First-principles data

LuGeTeO6 (P312) by MACE-MPA-0 (machine-learned potential) => compression modulus 138 GPa
Sc4Pt3In (R-3m, rhombohedral) by r²SCAN => compression modulus 125 GPa
Co3AgCu3 (I4mm, tetragonal) by EAM (force field) => compression modulus 128 GPa
boron tribromide (P6_3/m, hexagonal), under 8 GPa by r2SCAN+D3(BJ) => compression modulus 50 GPa
ordered InP0.5As0.25Sb0.25 (Pmm2, orthorhombic) by r²SCAN => compression modulus 58 GPa
TaIr3Al2 (P4/mmm, tetragonal) by HSE06 => compression modulus 277 GPa
niobium disulfide (P6_3/mmc, hexagonal), initialized in the P63/mmc phase by HSE06+D3(BJ) => compression modulus 64 GPa; vs measured: NbS2 (3-layer polytype, R3m): bulk modulus = 57 GPa (powder X-ray diffraction in a diamond anvil cell to 14 GPa)
NbFe2Al (P4/mmm, tetragonal) by HSE06 => compression modulus 216 GPa
Be4FeGe (F-43m, cubic) by optPBE-vdW => compression modulus 137 GPa
Fe2Mn (C2/m, monoclinic) by PET-OMat-S (machine-learned potential) => compression modulus 145 GPa
Au7Al (P-1, triclinic) by PET-MAD-S 1.6 (machine-learned potential) (remark: doubtful) => compression modulus 111 GPa
Mn2Nb2Cr3Ru (Pmmm, orthorhombic) by MACE-MPA-0 (machine-learned potential) => compression modulus 205 GPa
Zr2TiCrN4 (Imma, orthorhombic) by SevenNet-l3i5 (machine-learned potential) => compression modulus 220 GPa
PtPd2In (P4/mmm, tetragonal) by optB88-vdW => compression modulus 154 GPa
InGaAlP3 (P3m1, trigonal) by GFN1-xTB (tight binding) => compression modulus 71 GPa
CsIrS2 (P63/mmc) by PBEsol => compression modulus 78 GPa
Rh5Al3 (Cmmm) by PBEsol => compression modulus 223 GPa
Ge6SnSSe6 (R3m, rhombohedral) by SevenNet-0 (machine-learned potential) => compression modulus 27 GPa
kesterite copper zinc silicon sulfide (I-4, tetragonal), at the lattice parameters of Cu2ZnGeS4 by PET-MAD-S 1.6 (machine-learned potential) => compression modulus 68 GPa
cobalt monoboride (Pnma, orthorhombic) by PBEsol => compression modulus 330 GPa
Ni9ZnBi2 (P4/mmm, tetragonal) by SevenNet-0 (machine-learned potential) => compression modulus 142 GPa
Be2CuInTe4 (I-42m, tetragonal) by PBEsol => compression modulus 55 GPa
Ge6Se5Te (C2/m, monoclinic) by PET-MAD-S 1.6 (machine-learned potential) => compression modulus 41 GPa
NiAg6Al (P4/mmm, tetragonal) by PBEsol => compression modulus 128 GPa
Zr3TiC2Ga2 (P3m1) by PET-MAD-S 1.6 (machine-learned potential) => compression modulus 130 GPa
Ge3Si6C (R3m, rhombohedral) by PET-OMAD-S (machine-learned potential) => compression modulus 90 GPa
In5Zn (Pmma, orthorhombic) by MACE-MPA-0 (machine-learned potential) => compression modulus 33 GPa
Mg2HgS2Te (Cm, monoclinic) by PET-MAD-S 1.6 (machine-learned potential) => compression modulus 48 GPa
CsKLiSb (P2_1/m, monoclinic) by r²SCAN => compression modulus 14 GPa
SnSiO3 (R3m, rhombohedral) by PBEsol => compression modulus 180 GPa
Co4Ga3Sn (R-3m, rhombohedral) by r²SCAN => compression modulus 170 GPa
Ta5WCo4 (P4/mmm, tetragonal) by HSE06 => compression modulus 243 GPa